[AM05] Ta2IrCo3Ni2 (Cmmm, No. 65) (remark: doubtful: it includes the strain energy of another functional's geometry): ΔEf = -0.37 eV per atom
[r2SCAN] SrBi2O6 (P-31m, No. 162), P = 7.5 GPa: calculated E_gap = 1.84 eV [experiment: SrBi2O6 (P-31m) at ambient pressure: optical gap 1.93 eV (diffuse reflectance)]
[HSE06+D3] C6H10BrNO2 (P-1, No. 2): calculated lowest direct bandgap = 6.123 eV
[PBEsol] Ba2Cu2Te2Se (C2/m, No. 12): volume = 31.8 Å³ per atom
[GLLB-SC] HP1-SiS2, -1.2% uniaxial strain parallel to [001]: hole effective mass (harmonic mean over directions) = 1.642 m_0
[PBEsol] La6In2N (Fm-3m, No. 225): volume = 28.5 Å³ per atom
[PBEsol] Ag6PNbS8 (P-4m2, No. 115): calculated E_gap = 1.46 eV
[r2SCAN] InGaMgO4 (R3m, No. 160): ΔEf = -2.25 eV per atom
[r2SCAN] Fe6AlGe2 (P-62m): calculated E_gap = 0.00 eV
[rev-vdW-DF2] ordered W0.25Mo0.75STe (P-6m2, No. 187), +2.25% [11-20]/[1-100] shear strain: calculated E_gap = 0.00 eV
[r2SCAN+SOC] Zr6CSb (R-3, No. 148) (remark: doubtful: it includes the strain energy of another functional's geometry): ΔEf = -0.49 eV per atom
[PBEsol] Ca2HfS4 (Pbam, No. 55): ΔEf = -1.93 eV per atom
[PBEsol] Eu2O2Se (P-3m1, No. 164), +3% uniaxial strain parallel to [11-20]: total magnetic moment per atom = 2.40 μ_B/atom
[SevenNet-0 (machine-learned potential)] CuBiTe2 (I-42d, No. 122): wavenumber of the lowest-lying optical phonon at the Brillouin zone centre (negative if imaginary) = 19.24 cm-1
[rev-vdW-DF2] AlB3N3As (P-6m2, No. 187): calculated E_gap = 0.00 eV
[PET-MAD-S 1.6+D3(BJ) (machine-learned potential)] In3Al5Sb7As (R3m): GH = 24.18 GPa, aggregate Young's modulus Y (VRH) = 62.59 GPa, C11 = 86.49 GPa, C12 = 34.02 GPa, C13 = 29.19 GPa, C33 = 99.61 GPa
[r2SCAN] Pb2SiGe2 (Cm, No. 8), +1% uniaxial strain parallel to [100]: strain energy Es = 0.602 meV atom⁻¹, uniaxial stress σ (positive in tension) = 0.755 GPa
[r2SCAN] CuHg2GaTe4 (I-4, No. 82): GH = 19.44 GPa, aggregate Young's modulus Y (VRH) = 51.22 GPa, C11 = 63.35 GPa, C12 = 38.78 GPa, C13 = 38.83 GPa, C33 = 60.97 GPa
[HSEsol] Li2MgY3S6 (C2/m, No. 12), +2.25% [001]/[010] shear strain: DOS within ~0.4 eV of EF = 0.205 states/eV per atom
[PET-OMAD-S+D3(BJ) (machine-learned potential)] C12H14Ru (P212121), at 3 GPa: volume = 6.9 Å³ per atom [experiment: C12H14Ru (P212121) at ambient pressure: volume 8.68 Å³/atom (100 K, diffraction)]
[PBEsol] Li2CoCrO4 (C2/m), +1% uniaxial strain along [001]: highest spin moment of any atom = 2.590 μB, strain energy Es = 0.614 meV atom⁻¹, uniaxial stress σ (positive in tension) = 2.682 GPa
[PET-OMat-S (machine-learned potential)] ZrNb3FeN5 (Imm2, No. 44): volume = 11.0 Å³ per atom
[PET-OMat-S (machine-learned potential)] NbCoNi2Al4 (P4/mmm, No. 123): wavenumber of the lowest-lying optical phonon at the Brillouin zone centre (negative if imaginary) = 94.42 cm-1
[MACE-MPA-0 (machine-learned potential)] Ta3Co4Al (P4/mmm): GH = 71.60 GPa, aggregate Young's modulus Y (VRH) = 194.0 GPa, C11 = 305.9 GPa, C12 = 156.2 GPa, C13 = 188.9 GPa, C33 = 332.7 GPa